Computed values

Formula & Space group & Case & experiment & Functional & Remark & Volume [Å³/atom] \\
\hline
fluorite-type CoSi$_2$ & - & +3% uniaxial strain along [111] & unstrained CoSi2 (Fm-3m): volume = 12.87 Å³/atom (diffraction) & GFN1-xTB (tight binding) & - & 14 \\
ZrVC$_2$ & P4/mmm & - & - & PBEsol & - & 11 \\
Ca$_2$BiTaO$_6$ & I4/m & at 10 GPa & - & MACE-MPA-0 (machine-learned potential) & - & 14 \\
NaSbTe$_2$ & R$\bar{3}$m & +1.2% uniaxial strain along [0001] & - & PBEsol & - & 31 \\
MoFeAl & I4mm & - & - & PBEsol & - & 13 \\
Co2SiO4 & P21/c & - & Co2SiO4 (Pnma): volume = 10.54 Å³/atom (diffraction) & PBE+U & - & 11 \\
paraguanajuatite (Bi$_2$Se$_3$) & - & - & volume = 28.38 Å³/atom (diffraction) & GFN1-xTB (tight binding) & - & 26 \\
La$_2$PN & P4/mmm & - & - & MACE-MPA-0 (machine-learned potential) & - & 23 \\
zinc-blende ZnS & - & at 2 GPa & ZnS (F-43m) at ambient pressure: volume = 19.09 Å³/atom (diffraction) & MACE-MPA-0 (machine-learned potential) & - & 20 \\
Rb$_5$Cd$_2$As$_3$ & I4/mmm & - & - & r²SCAN & - & 33 \\
Mg3CdO4 & Pm-3m & +1% biaxial strain in the (110) plane & - & rev-vdW-DF2 & - & 11 \\
Li$_3$In$_2$Bi$_2$ & C2/m & - & - & PET-MAD-S 1.6 (machine-learned potential) & - & 24 \\
PdSiC & F$\bar{4}$3m & - & - & LDA & - & 13 \\
Sn4SSeTe2 & C2/m & - & - & PBE & - & 29 \\
Mn2TiSnO6 & R3 & - & - & MACE-MPA-0 (machine-learned potential) & - & 12 \\
InP & - & +3% biaxial strain in the (001) plane & unstrained InP (F-43m): volume = 25.03 Å³/atom (diffraction) & GFN1-xTB (tight binding) & - & 27 \\
BaCaNb$_2$O$_6$ & Imm2 & - & - & MACE-MPA-0 (machine-learned potential) & - & 14 \\
Co$_8$SiN & P$\bar{4}$2m & - & - & PBEsol & - & 11 \\
CuPt-ordered InGaAs$_2$ & - & - & - & PET-OMAD-S (machine-learned potential) & - & 26 \\
L12 Pt$_3$Ag & - & - & volume = 14.83 Å³/atom (diffraction) & EAM (force field) & - & 15 \\
Sn$_3$Si$_5$ & P$\bar{4}$3m & - & - & PET-OMat-S (machine-learned potential) & - & 26 \\
SiGe & R$\bar{3}$m & -2% biaxial strain in the (0001) plane & - & PBE & - & 21 \\
hcp Zn & - & -1% uniaxial strain along [0001] & unstrained Zn (P63/mmc): volume = 15.21 Å³/atom (diffraction) & PET-OMat-S (machine-learned potential) & doubtful: it relaxed to a cell whose proportions differ from the given one's by over 8% & 15 \\
tiemannite (HgSe) & - & +1.5% biaxial strain in the (001) plane & unstrained HgSe (F-43m): volume = 28.07 Å³/atom (diffraction) & r²SCAN+SOC & - & 29 \\